Lattice constant a: theory against experiment

### Cs2CoF6 (Fm-3m)
| source | value | notes |
|---|---|---|
| expt. | 8.91 Å | K2PtCl6 type |
| expt. | 8.92 Å | - |
| DFT (r2SCAN) | 8.907 Å | calculated |

### Pr2CuO4 (I4/mmm)
| source | value | notes |
|---|---|---|
| expt. | 3.96 Å | 298 K, X-ray powder diffraction |
| DFT-PBEsol | 3.91 Å | calculated |
| DFT (LDA) | 3.87 Å | calculated |

### Tl3AsSe3 (R3m)
| source | value | notes |
|---|---|---|
| expt. | 9.87 Å | single crystal |
| expt. | 9.8 Å | - |
| DFT (r2SCAN) | 10.08 Å | calculated |
| DFT-PBEsol | 9.78 Å | calculated |
| PBE0 | 10.15 Å | calculated |
| DFT (LDA) | 9.562 Å | calculated |
| DFT-PBE | 10.24 Å | calculated |

### K3Mn2Cl7 (I4/mmm)
| source | value | notes |
|---|---|---|
| expt. | 5.027 Å | K3Mn2Cl7 type, tetragonal, X-ray powder diffraction |
| DFT-PBE | 5.063 Å | calculated |

### YCu4Al8 (I4/mmm)
| source | value | notes |
|---|---|---|
| expt. | 8.748 Å | Mn12Th type |
| expt. | 8.72 Å | CeMn4Al8 type |
| DFT-PBEsol | 8.731 Å | calculated |
| DFT-PBE | 8.806 Å | calculated |
| DFT (r2SCAN) | 8.741 Å | calculated |

### Si-wadeite (K2Si4O9)
| source | value | notes |
|---|---|---|
| expt. | 6.612 Å | diffraction |
| r2SCAN+D3 | 6.582 Å | calculated |
| DFT (LDA) | 6.517 Å | calculated |
| PBE0 | 6.636 Å | calculated |
| revPBE+D3 | 6.634 Å | calculated |
| DFT-PBEsol | 6.614 Å | calculated |

### Ba2Cu2NiO2Se2 (I4/mmm)
| source | value | notes |
|---|---|---|
| expt. | 4.113 Å | powder XRD |
| DFT-PBEsol | 3.941 Å | calculated |

### C14 Be2Fe (P63/mmc)
| source | value | notes |
|---|---|---|
| expt. | 4.21 Å | MgZn2 type (C14) |
| expt. | 4.212 Å | MgZn2 type (C14), β form |
| DFT-PBEsol | 4.134 Å | calculated |